At the DFT-r2SCAN level, LaMn6Sn6 (P6/mmm) (remark: the magnetic order is undecided) shows a magnetic moment of 1.7 μB per atom.

When AlCoMn2 (F-43m) is measured, the saturation moment per atom is 0.4875 μB (polycrystal, 5 K, SQUID). According to DFT-r2SCAN, AlCoMn2 (F-43m) has a magnetic moment of 0.5 μB per atom.

At the DFT-HSE06 level, Na2O4RhZn (P2/c) (remark: the magnetic order is undecided) shows a magnetic moment of 0.0 μB per atom.

At the DFT-r2SCAN level, AlFeNb (Cmcm) shows a magnetic moment of 0.0 μB per atom.

At the DFT-r2SCAN level, CuGe2P3 (Cc) shows a magnetic moment of 0.0 μB per atom.

According to DFT-r2SCAN, As2Hf3Ru3Sn (P-62m) has a magnetic moment of 0.0 μB per atom.

According to r²SCAN+rVV10, ZnAl2GeN4 (Pmn21) has a magnetic moment of 0.0 μB per atom.

At the r²SCAN+U level, Co2O14P4Si (C2/c) shows a magnetic moment of 0.0 μB per atom.

According to DFT-HSE06, CdZn26O27 (F-43m) has a magnetic moment of 0.0 μB per atom.

At the r²SCAN+rVV10 level, monoclinic Y2O3 (C2/m) shows a magnetic moment of 0.0 μB per atom.

At the r²SCAN+rVV10 level, CdZnPb2Sb4 (I-4) shows a magnetic moment of 0.0 μB per atom.

At the DFT-r2SCAN level, Cu4HgS8Si2Zn (P-42m) shows a magnetic moment of 0.0 μB per atom.

At the DFT-HSE06 level, Mg8Al8O7N8S (P1) shows a magnetic moment of 0.0 μB per atom.

According to DFT-r2SCAN, CuTa2 (I4/mcm) has a magnetic moment of 0.0 μB per atom.

According to r²SCAN+D4, Bi7GaGe8Te20 (P3m1) has a magnetic moment of 0.0 μB per atom.

At the DFT-r2SCAN level, B2Ge4Ni9 (I-42m) shows a magnetic moment of 0.0 μB per atom.

At the DFT-r2SCAN level, Al40BiO96Sc23 (C222) shows a magnetic moment of 0.0 μB per atom.

At the HSE06+D3 level, chalcopyrite BeSnAs2 (I-42d) shows a magnetic moment of 0.0 μB per atom.

According to r²SCAN+D4, Zn(NO3)2·2H2O (P21/c) has a magnetic moment of 0.0 μB per atom.

According to DFT-HSE06, Ag2HgS3SeSn (P1) has a magnetic moment of 0.0 μB per atom.

According to r²SCAN+U, Mn8O48Te8VY7 (P-1) (remark: the magnetic order is undecided) has a magnetic moment of 0.0 μB per atom.

At the DFT-r2SCAN level, CEr4Pb2 (I4/mmm) (remark: 4f moments left out) shows a magnetic moment of 0.0 μB per atom.

According to DFT-r2SCAN, AlGe (Pbca) has a magnetic moment of 0.0 μB per atom.

According to DFT-r2SCAN, La6O2Sn3 (C2/m) has a magnetic moment of 0.1 μB per atom.

At the r²SCAN+rVV10 level, KRu2Sb2 (I4/mmm) shows a magnetic moment of 0.0 μB per atom.

At the r²SCAN+rVV10 level, Ba2Si (dibarium silicide) (Pnma) shows a magnetic moment of 0.0 μB per atom.

According to DFT-r2SCAN, K3Ta(O2)4 (potassium tetraperoxotantalate) (I-42m) has a magnetic moment of 0.0 μB per atom.

At the DFT-HSE06 level, Mg4Mo2O9 (P-3c1) shows a magnetic moment of 0.0 μB per atom.

According to DFT-r2SCAN, Pd2SbSr2 (C2/c) has a magnetic moment of 0.0 μB per atom.

At the DFT-r2SCAN level, NiO32Sn3Zr12 (I-42m) shows a magnetic moment of 0.0 μB per atom.

At the r²SCAN+rVV10 level, As24Cd11Tc (C222) (remark: the magnetic order is undecided) shows a magnetic moment of 0.1 μB per atom.

At the DFT-r2SCAN level, CsN2V (Fd-3m) shows a magnetic moment of 0.0 μB per atom.